Computed values

Within PBE, Fe2AlB2 MAB phase is found to have a largest spin moment on one atom of 1.358 μB, a Drude plasma energy (mean over directions) of 3.697 eV and a resistivity times mean free path, ρλ (mean over directions) of 14.89 10⁻¹⁶ Ω m². Measurements on Fe2AlB2 (Cmmm) find an ordered moment of 1.19 μB (powder, for Fe, 2 K, saturation magnetization per Fe atom).

trigonal Mn2BiCl (manganese bismuth chloride) in P3m1, No. 156 was studied in PBEsol+U, where its largest spin moment on one atom equals 4.413 μB.

Within PBEsol, tetragonal CeLaCo2Si2 (cerium lanthanum cobalt silicide) in P4mm, No. 99 ((001) in-plane biaxial strain of +0.5%) is found to have a largest spin moment on one atom of 0.451 μB, an energy relative to the unstrained cell of 0.413 meV/atom and a mean in-plane stress, positive in tension of 0.676 GPa.

double perovskite Ba2NiMoO6 in Fm-3m was studied in PBE, where its largest spin moment on one atom equals 1.612 μB. In experiments on it, the ordered moment is 2.04 μB (for Ni, neutron powder diffraction).

MgNiO2 in Fd-3m was studied in PBE, where its largest spin moment on one atom equals 1.561 μB.

Within PBE, monoclinic FeCoSi6P6 in P21, No. 4 is found to have a largest spin moment on one atom of 0.790 μB.

A sheet of NiO (nickel oxide) was studied in HSE06, where its largest spin moment on one atom equals 1.222 μB.

tetragonal Cr4MnBi2 intermetallic in I4/mcm, No. 140 was studied in PBE, where its largest spin moment on one atom equals 1.740 μB.